With PBE+D3(BJ), we obtain for InBP2 (P3m1) a density of states within about 0.4 eV of the Fermi level of 0.381 states/eV per atom.
With PBEsol, we obtain for ordered W0.5Mo0.5Pt (Pm) an energy of formation of -0.2 eV/atom.
With PBEsol, we obtain for GeMg2O6Ti (R3) (+1.6% uniaxial strain along [0001]) a lattice constant a of 5.001 Å, a lattice constant c of 13.98 Å, a density of 4.359 g/cm³, a mean distance to the nearest neighbour of 1.905 Å, a shortest distance from Ge to its first shell of neighbours of 1.855 Å and a longest distance from Ge to its first shell of neighbours of 1.998 Å.
Calculations on MgZnO2 (R-3m) (-2% biaxial strain in the (0001) plane) with RPBE yield a volume of 10 Å³/atom.
Calculations on a sheet of GeSb2Se4 with revPBE (remark: doubtful) yield an ionization energy of 5.6 eV.
Calculations on a sheet of BrLiO4 with PBE0@PBE yield an ionization energy of 10.1 eV.
Calculations on ordered SrHf0.5Ti0.5O3 (Fm-3m) (+2% biaxial strain in the (001) plane) with PBEsol yield a mean in-plane stress, positive in tension of 7.109 GPa.
With PBE+D4, we obtain for RbF (Fm-3m) a volume of 23 Å³/atom. Experiment gives it a volume of 22.43 Å³/atom (diffraction).
With PBEsol, we obtain for LiInO2 (P4/mmm) (started as P4mm) a volume of 10 Å³/atom.
With LDA, we obtain for MoPtSi (I4mm) (remark: doubtful: it includes the strain energy of another functional's geometry) an energy of formation of -0.3 eV/atom.
Calculations on alpha-quartz O2Si (P3121) with non-SCC DFTB (tight binding) (remark: without LO-TO splitting) yield a top optical phonon of 1178 cm-1. Experiment gives it a highest zone-centre phonon of 1157 cm⁻¹ (1.5 K, infrared reflectivity fit).
Calculations on Mn11ZnO16 (C2) with PBE+U yield a largest spin moment on one atom of 4.560 μB.
With PBE0, we obtain for rutile F2Mg a calculated smallest direct gap of 9.977 eV. Measurements on it find a band gap of 12.0 eV.
Calculations on F2Sr (Pmc21) with HSE06@PBE yield a calculated band gap of 8.2 eV.
With PBEsol, we obtain for AlInO5Zn2 (P63/mmc) an elastic Debye temperature of 464.6 K.
With r²SCAN+D3(BJ), we obtain for orthorhombic Se2Si (+1.5% biaxial strain in the (001) plane) a volume of 29 Å³/atom. Measurements on unstrained Se2Si (Ibam) find a volume of 28.25 Å³/atom (diffraction).